{"compound": "ordered Hf3.5Ti0.5Ru", "space_group": "P1", "method": "PET-MAD-S 1.6 (machine-learned potential)", "polycrystalline transverse sound velocity [km s⁻¹]": 2.067, "Debye temperature from elastic constants [K]": 254.8}
{"compound": "Ca2PbO4", "space_group": "Fmmm", "method": "DFT-PBEsol", "remark": "doubtful: it relaxed to a cell whose proportions differ from the given one's by over 8%", "volume [Å³ per atom]": 15, "experiment": "Ca2PbO4 (Pbam): volume 13.73 Å³/atom (diffraction)"}
{"compound": "BPt2Sr", "space_group": "P3_212", "system": "boron-site nitrogen, 1 in every 9 substituted", "method": "DFT (r2SCAN)", "unit-cell edge length a [Å]": 5.634, "unit cell dimension c [Å]": 7.579, "mean dopant–neighbour distance over the 4 closest atoms [Å]": 2.140, "change in cell volume per atom [%]": -0.269}
{"compound": "ordered Pb3SnS3.5Se0.5", "space_group": "Pmmm", "system": "tin-site indium, 1 in every 4 substituted", "method": "DFT (r2SCAN)", "unit-cell edge length a [Å]": 4.207, "lattice parameter b [Å]": 8.423, "unit cell dimension c [Å]": 11.93, "mean dopant–neighbour distance over the 6 closest atoms [Å]": 2.908, "change in cell volume per atom [%]": -0.251}
{"compound": "CsCl-type RhIn", "space_group": "Pm-3m", "system": "Cd substituting for Rh, 1 in 16", "method": "hybrid DFT (HSE06)", "substitution energy E_sub [eV]": 2.6}
{"compound": "atokite (Pd3Sn)", "system": "palladium-site gold, 1 in every 24 substituted", "method": "DFT-PBEsol", "calculated highest occupied to lowest unoccupied eigenvalue gap [eV]": 0.000}
{"compound": "CdSeTe5Zn5", "space_group": "Cm", "system": "neutral interstitial selenium, 36-atom supercell, referenced to the pure elements", "method": "DFT (r2SCAN)", "remark": "doubtful: it includes the strain energy of another functional's geometry", "energy of formation [eV]": 1.3}
{"compound": "ordered Mg0.375Cd0.25Zn0.375O", "space_group": "Cm", "system": "neutral missing zinc atom (site 3 of 3), simulation box of 32 atoms", "method": "DFT (LDA)", "cell spin magnetic moment [Bohr magnetons]": 0.000, "maximum atom-resolved spin moment [Bohr magnetons]": 0.000}